Task: estimate the r²SCAN result for Mn2TiO5 (space group Cmcm).
Answer: magnetic moment 1.0 μB/atom

Q: What does PET-OMat-S (machine-learned potential) give for InGa₂Al₂P₅ (space group Imm2) ((010) biaxial strain, ε = -1.2%)?
A: The volume is 22 Å³/atom.

Q: What does GGA-PBE give for zinc-blende GaP (space group F-43m)?
A: The volume is 21 Å³/atom.
When it is measured, the volume is 20.24 Å³/atom (diffraction).

Task: estimate the GGA-PBEsol result for CeYCo₆B₄ (space group P6/mmm) ((0001) biaxial strain, ε = +3%) (remark: doubtful).
Answer: energy relative to the unstrained cell 19.48 meV/atom

Q: What does GGA-PBEsol give for TaAsSi (space group P3₂12)?
A: The calculated band gap is 0.0 eV.

Task: estimate the GGA-PBE result for MgScAgTl (space group F4̄3m).
Answer: density 7.499 g/cm³, mean distance to the nearest neighbour 3.016 Å, lattice constant a 6.965 Å and mean distance from the Sc site to its 8 nearest neighbours 3.016 Å

Task: estimate the GGA-PBEsol result for TlAlSSe (space group R3m) ((0001) biaxial strain, ε = +0.75%) (remark: without LO-TO splitting).
Answer: highest zone-center phonon 355 cm-1

Q: What does r²SCAN give for ordered AlAs₀.₅Sb₀.₅ (space group P4̄m2)?
A: The elastic constant C33 is 99.12 GPa, the elastic constant C44 is 47.95 GPa, the Poisson's ratio (Hill average) is 0.254, the Vickers hardness (empirical estimate) is 5.719 GPa, the longitudinal speed of sound in a polycrystal is 5.360 km/s and the transverse speed of sound in a polycrystal is 3.079 km/s.

Task: estimate the MACE-MPA-0+D3(BJ) (machine-learned potential) result for AuInSe₂ (space group P4̄m2).
Answer: formation energy -0.3 eV/atom

Q: What does WC give for Fe13Mn3 (space group P4/mmm)?
A: The calculated band gap is 0.0 eV.

Task: estimate the rev-vdW-DF2 result for VMoN₂ (space group R3̄m) (remark: doubtful).
Answer: density of states within about 0.2 eV of the Fermi level 0.839 states/eV per atom and mean Fermi velocity 3.828 10⁵ m/s

Task: estimate the GGA-PBE result for HfMoC₂ (space group R3̄m) (in the unit cell of TiMoC₂).
Answer: density of states within about 0.2 eV of the Fermi level 0.286 states/eV per atom and mean Fermi velocity 5.535 10⁵ m/s